{"compound": "Be2SnPbSb4", "space_group": "I-4", "method": "r²SCAN", "volume per atom [Å³/atom]": 29}
{"compound": "Cs2Rb2NaLi3S4", "space_group": "Fmm2, orthorhombic", "method": "r²SCAN", "volume per atom [Å³/atom]": 26}
{"compound": "VIr", "space_group": "C2/m, monoclinic", "method": "r²SCAN+rVV10", "volume per atom [Å³/atom]": 14, "experiment": "VIr (P4/mmm): volume = 13.79 Å³/atom (diffraction)"}
{"compound": "CsBiS2", "space_group": "R3m", "method": "PBEsol", "volume per atom [Å³/atom]": 30}
{"compound": "Sc3Bi2", "space_group": "R-3m, rhombohedral", "method": "PBEsol", "volume per atom [Å³/atom]": 26}
{"compound": "NiAuAg2", "space_group": "R3m, rhombohedral", "method": "r²SCAN", "volume per atom [Å³/atom]": 16}
{"compound": "GaAlB2N4", "space_group": "R3m", "system": "at 20 GPa", "method": "r²SCAN", "volume per atom [Å³/atom]": 8}
{"compound": "Ga4SnSb2Se", "space_group": "I-42m, tetragonal", "method": "PBEsol", "volume per atom [Å³/atom]": 28}
{"compound": "L12 FePd3", "space_group": "Pm-3m, cubic", "system": "+1.5% biaxial strain in the (110) plane", "method": "LDA", "volume per atom [Å³/atom]": 14}
{"compound": "LaYO3", "space_group": "P-3m1, trigonal", "system": "at 7.5 GPa", "method": "PET-OMat-S (machine-learned potential)", "volume per atom [Å³/atom]": 14}
{"compound": "HgAlSe", "space_group": "P-6m2, hexagonal", "method": "PBEsol", "volume per atom [Å³/atom]": 27}
{"compound": "Ta2Ti2VN5", "space_group": "P-6m2, hexagonal", "method": "PBEsol", "volume per atom [Å³/atom]": 10}
{"compound": "InGa3As2Sb2", "space_group": "Amm2, orthorhombic", "system": "at 8 GPa", "method": "optB88-vdW", "volume per atom [Å³/atom]": 25}
{"compound": "Mg2SnTe3", "space_group": "Immm, orthorhombic", "method": "LDA", "volume per atom [Å³/atom]": 27}
{"compound": "InBN2", "space_group": "P-4m2, tetragonal", "system": "+3% uniaxial strain along [001]", "method": "mBEEF", "volume per atom [Å³/atom]": 10}
{"compound": "Cs2NaNbSe4", "space_group": "I-42m, tetragonal", "method": "HSE06", "volume per atom [Å³/atom]": 36}
{"compound": "CaGaInS4", "space_group": "P4/nbm", "method": "SevenNet-0 (machine-learned potential)", "volume per atom [Å³/atom]": 24}
{"compound": "MgZnCd2Te4", "space_group": "Cm", "system": "+1.5% biaxial strain in the (010) plane", "method": "PET-MAD-S 1.6 (machine-learned potential)", "volume per atom [Å³/atom]": 34}
{"compound": "Zr3Au2In", "space_group": "P4/mmm, tetragonal", "method": "r²SCAN", "volume per atom [Å³/atom]": 20}
{"compound": "LaY", "space_group": "P4/mmm, tetragonal", "method": "PBEsol", "remark": "doubtful", "volume per atom [Å³/atom]": 33}
{"compound": "NSe2O", "space_group": "P-1, triclinic", "system": "at 1 GPa", "method": "r²SCAN+D3(BJ)", "volume per atom [Å³/atom]": 18}
{"compound": "ordered CaS0.25Se0.75", "space_group": "Cmmm, orthorhombic", "method": "r²SCAN", "volume per atom [Å³/atom]": 25}
{"compound": "Sn2HfSiO8", "space_group": "C2/m, monoclinic", "method": "AM05", "volume per atom [Å³/atom]": 11}
{"compound": "Ag4Al3", "space_group": "Immm, orthorhombic", "system": "-1% biaxial strain in the (001) plane", "method": "HISS", "volume per atom [Å³/atom]": 16}